First-principles data

According to r2SCAN+rVV10, the reaction O-Zr(C5H5)(NMe2)2* + H2O + H2O → O-Zr(C5H5)(NMe2)(OH)* + HNMe2 + H2O (co-reactant's ligand exchange; following O-H* + ZrCp(NMe2)3 → O-Zr(C5H5)(NMe2)2* + HNMe2; the grafted Zr is bonded to one O of the surface) on alpha-cristobalite SiO$_2$ (101) surface, single silanol coverage 4.9 /nm² (1.63 nm² cell) (remark: this method missed its lab check on barriers; a higher saddle may lie on the way) has an activation barrier (from the adsorbed state) of 0.70 eV, a transition-state energy (relative to the separated reactants) of -0.73 eV, a reverse barrier (from the adsorbed products) of 0.82 eV and an overall barrier (largest rise from any state to a later one, desorption included) of 1.08 eV.
At the HSE06 on r2SCAN geometries level, an O atom (bonded to 4 In; 2.67 Å from the defect) at an O vacancy holding one H (charge +1; as H on metal; the missing O was bonded to 1 In and 3 Zn; nearest metals In at 2.0 Å, Zn at 2.1 Å, Zn at 2.2 Å, Zn at 2.7 Å and Zn at 3.2 Å) in amorphous 3:1:1 indium-gallium-zinc oxide (remark: such values missed their lab check; a learned potential made the glass) shows a quadrupole coupling C_Q of ¹⁷O of 3.18 MHz.
According to B2GP-PLYP-D3(BJ)//ωB97X-D3(BJ), gaseous RuCl2(NH2) (name: amidodichlororuthenium) (remark: not checked against measurements; spin-contaminated) has a vertical ionization energy of 8.86 eV and an adiabatic ionization energy of 8.72 eV.
At the r²SCAN level, wurtzite AlN with O on 6.25% of the anion sites and compensating vacancies on 2.08% of the cation sites ((0001) film at 0% biaxial strain, Al47N45O3 cell) (remark: the same calculation in r2SCAN+rVV10 missed its lab check) shows an optical permittivity perpendicular to c of 4.07 and an optical permittivity along c of 4.25.
According to r²SCAN, substitutional molybdenum on the titanium site in Ti$_2$AlN in P6$_3$/mmc has a Bader charge of Mo of -0.11 e, a magnetic moment of Mo of 0.0 μB, a relaxation volume of -1.4 Å³, a shortest Mo-N distance of 2.16 Å and a shortest Mo-Al distance of 2.75 Å.
According to HSE06 on r2SCAN geometries, an O atom (bonded to 2 Ga and 1 Zn at 1.77 to 1.94 Å) in low-density a-InGaZnO$_4$ (ρ = 5.24 g/cm³) (defect-free, quenched sample 1) (remark: such values missed their lab check; a learned potential made the glass) has a quadrupole coupling C_Q of ¹⁷O of 4.99 MHz.
At the rev-vdW-DF2 level, the reaction CNH2* → NH2* + C* on Hf/N-terminated HfN(100) (remark: this method missed its lab check; the program warned about an electronic state) shows an activation barrier from the adsorbed reactant of 0.53 eV.
According to HSE, polar orthorhombic ZrO$_2$ (space group 29) with cation-site Sm at 18.8% and compensating O vacancies on 4.69% of the O sublattice (stress-free, one quasi-random Zr26Sm6O61 cell, single domain, axis 1 the long one and 3 along the polarization as counted from fluorite) (remark: not checked against measurements; the polar phase is strongly distorted) has a piezoelectric constant e33 of -0.19 C/m², a piezoelectric constant e31 of -0.80 C/m², a piezoelectric constant e32 of -0.76 C/m², a piezoelectric constant e15 of 0.09 C/m² and a piezoelectric constant e24 of 0.52 C/m².
According to HSE, polar orthorhombic ZrO$_2$ (space group 29) with cation-site Dy at 12.5% and compensating O vacancies on 3.12% of the O sublattice (stress-free, one quasi-random Zr28Dy4O62 cell) (remark: a more distorted form of the stress-free polar phase is lower) has a mean static permittivity (at fixed strain) of 25.2, a static permittivity along the long axis a (at fixed strain) of 20.5, a static permittivity along b (at fixed strain) of 25.4 and a static permittivity along the polar axis c (at fixed strain) of 29.8.
At the HSE06 on r2SCAN+rVV10 geometries level, wurtzite-type AlN with scandium substituted on 25% of the cation sites ((0001) film at -2% biaxial strain, one quasi-random Al36Sc12N48 cell, lowest unconstrained path found for polarization reversal in 48 formula units) (remark: not checked against measurements) shows a switching barrier of 82.2 meV per formula unit.
At the r²SCAN level, hcp Ru in P63/mmc shows a lattice constant a of 2.704 Å and a lattice constant c of 4.262 Å. In the lab, Ru (P63/mmc) shows a = 2.706, c = 4.282 Å (polycrystal, X-ray diffraction).
According to transition-state theory on HSE06-D3(BJ)//r2SCAN+rVV10, the reaction Ge2H6(g) → GeH3* + GeH3* (dissociative adsorption; GeH3 goes to the Si rest atom and GeH3 to the Si adatom) at an adatom and the nearest rest atom (bare Si and bare Si) on clean Si(111)-(2×2) adatom reconstruction (1.54 nm² cell) (remark: r2SCAN+rVV10 missed its lab check on barriers) has a log10 of the rate constant of crossing the barrier in s⁻¹ (from the adsorbed state, 800 °C) of 9.5 and a log10 of the rate constant of crossing the barrier in s⁻¹ (from the adsorbed state, 1000 °C) of 9.9.
At the PBE0-D3(BJ) level, gaseous NbBr5 shows a dipole moment of 0.01 D, a HOMO energy of -8.23 eV, a calculated HOMO-LUMO gap of 3.97 eV, a zero-point energy of 11.9 kJ/mol, a standard entropy at 298 K of 443 J/(mol K) and a harmonic wavenumber of the strongest infrared band of 297 cm-1.
According to r2SCAN + harmonic transition-state theory, H migration by the interstitial mechanism in Mo3Si in Pm-3n (no tunneling, under 1 bar of H2, as if the solution stayed dilute and no compound formed) (remark: not checked against measurements) has a log10 of the permeability in atoms/(m s) (100 °C) of 0.0, a log10 of the permeability in atoms/(m s) (400 °C) of 8.5 and a log10 of the permeability in atoms/(m s) (800 °C) of 12.4.
At the RPBE ΔSCF on r2SCAN+rVV10 geometries level, a Cl atom (in Cl2Ti; bonded to Ti, and to Ir of the surface) of the adsorbed product of the step TiCl3* → TiCl2* + Cl* (earlier: TiCl4 dissociates at its bond to Cl) on bare Ir(111) surface (coverage 0.98 per nm²) (remark: its lab check passed, but had no case like this; the product may have lower forms) shows a core-level Cl 2p3/2 binding energy (from the Fermi level, calibrated to one measured line) of 198.58 eV.
At the HSE06 on r2SCAN+rVV10 geometries level, t-phase HfO$_2$ (space group P42/nmc) with 6.25 cation% Lu and 6.25 cation% Nb (stress-free, one quasi-random Hf28Lu2Nb2O64 cell) (remark: not checked against measurements) shows a calculated band gap (counting any defect levels) of 4.86 eV.